compound  symmetry  experimental value  theory  theoretical band gap Eg [eV]
tetragonal HfFe4Al8  I4/mmm  -  r2SCAN meta-GGA  0.00
rhombohedral CaVO2  R-3m  -  r2SCANh  3.01
monoclinic Y8MnFe4Sc3O24  Cc  -  r2SCAN meta-GGA  0.73
Bi4O7  Cmcm  Bi4O7 (P-1): band gap = 1.89 eV (optical gap quoted from earlier work)  G0W0 with spin-orbit coupling  1.62
Li12MnO7  R-3m  -  r2SCAN+U  3.92
monoclinic Ni2TiSiO6  P2_1/c  -  r2SCAN+U  3.31
monoclinic Hf2NbO6  P2_1/c  -  HSE06 hybrid DFT  1.32
rhombohedral LiCuMg3Ni3O8  R-3m  -  r2SCAN+U  0.69
monoclinic InAlSnO5  P2_1/c  -  r2SCAN+rVV10  2.19
tetragonal Rh2WO6  P4_2/mnm  -  HSEsol  1.15
Ni3VO5  Cm  -  r2SCAN+U  1.54
MgMn3O4  P63mc  -  r2SCAN+U  1.49
trigonal BeSiN2  P3m1  -  HSE06 hybrid DFT  4.97
orthorhombic Mn2FeO3  Ibam  -  HSE06 hybrid DFT  2.12
cubic Y2WN4  Fd-3m  -  HSE06 hybrid DFT  1.89
hexagonal K2HgSn  P6_3/mmc  -  HSE06 with spin-orbit coupling  0.39